Measurements on Nb3Si (Pm-3m) find a volume of 18.79 Å³/atom (diffraction).
Task: estimate the DFT (r2SCAN) result for A15 Nb₃Si in No. 223.
Answer: cell volume per atom 16.5 A^3/atom

Task: estimate the GFN1-xTB (tight binding) result for SiGe₅ in No. 119.
Answer: cell volume per atom 23.9 A^3/atom

Q: What does DFT-PBE give for B₅AlN₆ in No. 146?
A: The cell volume per atom is 6.7 A^3/atom.

Measurements on AgNO2 (Imm2) find a volume of 14.10 Å³/atom (diffraction).
Task: estimate the PBE+D3(BJ) result for AgNO2 in Imm2.
Answer: cell volume per atom 14.0 A^3/atom

Q: What does MACE-MPA-0 (machine-learned potential) give for magnesium zinc oxide (Mg₃Zn₅O₈) in No. 6?
A: The cell volume per atom is 12.3 A^3/atom.

Task: estimate the DFT-PBE result for CuGaSiO4 in Cc.
Answer: cell volume per atom 11.8 A^3/atom

Task: estimate the DFT-PBEsol result for CuCoS2 in R-3m.
Answer: cell volume per atom 15.5 A^3/atom

Task: estimate the DFT-PBEsol result for the V-Ga compound VGa₃ in No. 223 (remark: not the ground state; doubtful).
Answer: cell volume per atom 15.7 A^3/atom

Task: estimate the DFT-PBEsol result for Cs₅ClBr₄ in No. 87.
Answer: cell volume per atom 45.3 A^3/atom

Task: estimate the SevenNet-0 (machine-learned potential) result for Ge₂SiN₄ in No. 11 (biaxially strained by +1.5% in the (001) plane).
Answer: cell volume per atom 12.2 A^3/atom

Q: What does SevenNet-0 (machine-learned potential) give for NaBi in P4/mmm?
A: The cell volume per atom is 29.2 A^3/atom.

When SiC (51-layer polytype, R3m) is measured, the volume is 10.34 Å³/atom (diffraction).
Q: What does DFT-PBE give for silicon carbide in No. 25?
A: The cell volume per atom is 10.7 A^3/atom.

Task: estimate the EAM (force field) result for Fe3CoNi8 in P2/m (+1.5% uniaxial strain along [001]).
Answer: cell volume per atom 11.2 A^3/atom

Task: estimate the MACE-MPA-0+D3(BJ) (machine-learned potential) result for Td-tantalum iridium telluride (biaxially strained by +2% in the (001) plane).
Answer: cell volume per atom 26.3 A^3/atom

In the lab, TiSe (P63/mmc) shows a volume of 17.06 Å³/atom (diffraction).
Q: What does vdW-DF-C09 give for titanium monoselenide in No. 194?
A: The cell volume per atom is 17.1 A^3/atom.

Task: estimate the DFT-PBE result for palladium platinum sulfide (PdPtS₂) in No. 164.
Answer: cell volume per atom 16.9 A^3/atom

As measured, SrRuO3 (Pnma) at ambient pressure has a volume of 12.08 Å³/atom (diffraction).
Task: estimate the DFT-PBEsol result for SrRuO3 in Cmcm (at 5 GPa).
Answer: cell volume per atom 11.5 A^3/atom

Q: What does MACE-MPA-0 (machine-learned potential) give for hafnium titanium silicide (HfTi₃Si₄) in No. 6 (uniaxially strained by -1.2% along [001])?
A: The cell volume per atom is 15.3 A^3/atom.

Q: What does MACE-MPA-0 (machine-learned potential) give for magnesium cadmium oxide (MgCd₃O₄) in No. 8 (pressurized to 5 GPa)?
A: The cell volume per atom is 15.0 A^3/atom.

Task: estimate the GFN1-xTB (tight binding) result for zirconium molybdenum sulfide (ZrMoS₄) in No. 187 (remark: doubtful: it relaxed to a cell whose proportions differ from the given one's by over 8%).
Answer: cell volume per atom 19.5 A^3/atom

Experiment gives unstrained SiO2 (P6222) a volume of 13.23 Å³/atom (diffraction).
Task: estimate the DFT-PBEsol result for silicon dioxide in No. 180 (biaxially strained by +1.2% in the (101̄0) plane).
Answer: cell volume per atom 14.2 A^3/atom

Task: estimate the PET-OMat-S (machine-learned potential) result for Nb₃CS₂ in No. 164 (pressurized to 12 GPa).
Answer: cell volume per atom 13.9 A^3/atom

Q: What does MACE-MPA-0 (machine-learned potential) give for Al₂NP in No. 115 (Pm ordering, 67% unlike pairs)?
A: The cell volume per atom is 14.8 A^3/atom.

In experiments on NbSiAs (P4/nmm), the volume is 16.04 Å³/atom (diffraction).
Q: What does PET-OMAD-S (machine-learned potential) give for NbSiAs in No. 129?
A: The cell volume per atom is 15.9 A^3/atom.